crystal; space group; system; functional; remark; result; expt.
ordered LiTa0.5Nb0.5O3; No. 148; (11-20) surface plane, 7.7 Å film; r2SCAN meta-GGA; -; "avg. NN distance rNN 1.918 Å; slab thickness between the outermost nuclei 7.346 Å; shortest interatomic distance d_min 1.765 Å"; -
Sb2SeTe2; Pm; sheet, 2 layers; PBE+D3(BJ); -; "avg. NN distance rNN 2.938 Å; height difference Δz between the highest and lowest atoms 17.16 Å; mean interlayer distance 9.861 Å"; -
SnSi2CGe2; Imm2; (010) surface, 3.9 Å film; GGA-PBE; doubtful: the k-mesh, or the interpolation on it, may be too coarse; N(E) within ~0.2 eV of EF 0.400 states/eV per atom; -
L12 ZnPt3; -; (111) surface plane, 6.7 Å film; DFT-LDA; -; "avg. NN distance rNN 2.684 Å; slab thickness between the outermost nuclei 4.540 Å; shortest interatomic distance d_min 2.671 Å"; -
GaInNSb; No. 156; (11-20) surface plane, 3.9 Å film; GGA-PBEsol; -; IP 4.96 eV; -
Li3As; No. 225; (110) surface plane, 10.8 Å film; HSE03; -; IP 4.30 eV; -
BiSbSTe2; -; 2D form; r2SCAN meta-GGA; -; enthalpy of formation -0.24 eV atom⁻¹; -
GeSe2; No. 122; -; r2SCAN+D3(BJ); -; theoretical direct band gap 2.059 eV; GeSe2 (P21/c): band gap = 2.5 eV (crystalline)
ScZr2C3; I4/mmm; (001) surface, 13.8 Å film; GGA-PBEsol; doubtful: it includes the strain energy of another functional's geometry; γ_surf 1.87 J/m²; -
SiGe; R-3m; (11-20) surface, 4.0 Å film, hydrogen-capped; PET-OMat-S (machine-learned potential); -; excess energy per unit surface area vs. the bulk and free H2 molecules 0.153 J/m²; -
MgZn3O4; Cm; (010) surface, 4.9 Å film; GGA-PBEsol; -; theoretical direct band gap 1.900 eV; MgZn3O4 (alloy, P63mc): band gap = 3.83 eV (film, optical absorption)
IrRu5; No. 155; -; rev-vdW-DF2; -; N(E) within ~0.4 eV of EF 0.828 states/eV per atom; -
LiInO; No. 123; (110) surface plane, 4.1 Å film; GGA-PBE; -; work function φ 3.69 eV; -
Ga2Al4TeSe5; -; 2D form; r2SCAN meta-GGA; doubtful; E_vac − E_CBM 3.91 eV; -
Zn5HgS5Te; No. 156; Cd_Zn (site 5 of 5), 1 in 15; GGA-PBE; -; "unit-cell parameter a 3.981 Å; c lattice constant 20.00 Å; mean distance between the dopant and its 4 nearest neighbours 2.559 Å; ΔV/V (per-atom volumes) 1.451 %"; -
CrLiCsO4; No. 216; (110) surface plane, 14.5 Å film; PBE0; doubtful; theoretical direct band gap 4.362 eV; -